Simulation summary

W2MoCo3 (space group Pmm2), biaxially strained by -2.4% in the (010) plane / r²SCAN / distance from molybdenum to the furthest atom in its first coordination sphere: 2.858 Å / strain component in the direction normal to (010): 3.550 %
Nb5Cu3 (space group P4/mmm) / r²SCAN / ρ: 8.690 g/cc / mean distance to the closest neighbouring atom: 2.742 Å / unit-cell parameter a: 2.742 Å / unit-cell edge length c: 16.66 Å / first-shell ⟨d⟩ at the Nb site: 2.916 Å
WNi4Ag3 (space group I4/mmm), in the unit cell of WPt4Ag3 / r²SCAN+rVV10 / electronic DOS in a window of about ±0.2 eV centered on the Fermi energy: 0.567 states/eV per atom
YIr2In (space group P63/mmc), [1-100] axis strained uniaxially by +3% / r²SCAN / elastic strain energy: 6.289 meV per atom / uniaxial stress (+ tensile, − compressive): 3.180 GPa
FeZnTi2O6 (space group R3) / PET-OMat-S (machine-learned potential) / elastic modulus C44: 22.63 GPa / Poisson's ratio (Hill): 0.386 / isotropic aggregate VP: 6.747 km/s / S-wave velocity of the polycrystalline material: 2.911 km/s / elastic Debye temperature θD: 442.6 K
W2Pt2AlCu (space group P21/m), -1% biaxial strain in the (001) plane / r²SCAN / atomic volume: 14.6 Å³ per atom
Ru3Rh3Al2 (space group Pmmm) / HSE / calculated energy band gap: 0.00 eV
Sr2AuAsO6 (space group C2/m) / r²SCAN (remark: doubtful) / electron band mass: 3.46 m_e
EuRuC2 (space group Cmcm) / PBE+U / atomic volume: 15.4 Å³ per atom
MoIr3Si5 (space group P3m1) / mBEEF / electronic DOS in a window of about ±0.2 eV centered on the Fermi energy: 0.143 states/eV per atom
Mo2VTe6 (space group C2/m) / MGGAC / magnetic moment: 0.20 μ_B/atom
VCo2Pb (space group Fm-3m) / GGA-PBEsol (remark: without LO-TO splitting) / maximum zone-center phonon frequency (no LO-TO splitting): 201 1/cm
Pt2AgCu2 (space group I4mm) / PET-OMat-S (machine-learned potential) / softest optical mode frequency at q = 0 (negative if unstable): 75.67 1/cm
FeCl2F6 (space group R-3), at 3 gigapascals / r²SCAN+D3(BJ) / electronic DOS in a window of about ±0.2 eV centered on the Fermi energy: 0.573 states/eV per atom / spin polarisation near the Fermi level: 99.99 % / maximum local spin moment: 2.460 Bohr magnetons
Sc4Co3 (space group R-3m), on the lattice of Sc4Ir3 / r²SCAN / calculated energy band gap: 0.00 eV
Ba2LaRuO6 (space group R-3) / MACE-MPA-0+D3(BJ) (machine-learned potential) / atomic volume: 15.8 Å³ per atom [observed: Ba2LaRuO6 (P-1): volume = 15.59 Å³/atom (diffraction)]